As measured, Cu2CdGeS4 (orthorhombic wurtzite-like, Pmn21) has a band gap of 2.05 eV (quoted from earlier experiment). When kesterite Cu2CdGeS4 in I-4 is calculated with HSE06, the theoretical Eg is 1.76 eV.
When Ba1 O6 Pb1 Te1 in No. 149 is calculated with AFQMC on cohesion (against r2SCAN), the cohesive energy correction ΔE_coh from AFQMC is 0.04 eV/atom.
We ran r2SCAN on calcium copper silicide (CaCuSi) in No. 187 and found that its mean atomic volume is 20.0 A^3/atom.
When strontium rhodium carbide (SrRhC₂) in No. 38 is calculated with r2SCAN, the E_form is -0.16 eV/atom.
We ran HSEsol on La2BrCl2 in C2/m and found that its mean atomic volume is 31.5 A^3/atom.
When CsLi3Mn4Sb4 in I4mm is calculated with r2SCAN+rVV10, the net magnetization is 0.00 μB/atom.
When barium mercury telluride (BaHgTe₂) in No. 12 is calculated with r2SCAN+rVV10, the E_form is -1.01 eV/atom.
When lithium cobalt oxide (LiCo₂O₃) in No. 71 is calculated with r2SCAN, the site magnetic moment (max.) is 2.71 Bohr magnetons, the net magnetization is 0.00 T, the absolute DOS spin polarization at EF is 0.0 % and the energetic preference for ferromagnetism over the lowest-lying alternative ordering is -137 meV per magnetic atom.
We ran r2SCAN on the Mn-Ni-Au-Bi compound Mn₂NiAuBi₂ in No. 115 and found that its site magnetic moment (max.) is 4.24 Bohr magnetons, its net magnetization is 0.83 T, its absolute DOS spin polarization at EF is 62 % and its energetic preference for ferromagnetism over the lowest-lying alternative ordering is 92.6 meV per magnetic atom.
Experiment gives BaFe2O4 (hexagonal, P63/mmc) a density of 4.78 g/cm³ (298 K, X-ray). When barium monoferrite in No. 4 is calculated with r2SCAN+U, the density ρ is 4.57 g/cc and the ΔE vs. competing phases is 12 meV atom⁻¹.
We ran r2SCAN+rVV10 on cesium tin tribromide in No. 2 and found that its energy change ΔE on giving off solid Br is 1.31 eV/atom and its first-stage gravimetric bromine release capacity is 24.4 %.
Measurements on Tl3NbS4 (I-43m) find a band gap of 2.58 eV. We ran r2SCAN+rVV10 on thallium niobium sulfide (Tl₃NbS₄) in No. 217 and found that its theoretical Eg (direct) is 2.60 eV.
We ran HSEsol on vacancy-ordered double perovskite rubidium hexabromoplatinate in No. 225 and found that its theoretical Eg is 2.23 eV.
When the Ru-Ta-In compound Ru₂TaIn in No. 225 is calculated with r2SCAN, the bulk modulus B is 242 GPa.
When SrBiO2Cl (Cmcm) is measured, the band gap is 3.5 eV (powder). We ran HSE06 on SrBiO2Cl in Cmcm and found that its theoretical Eg is 4.51 eV.
We ran r2SCAN+rVV10 on Cs2MgVCl6 in P-3m1 and found that its mean atomic volume is 27.1 A^3/atom.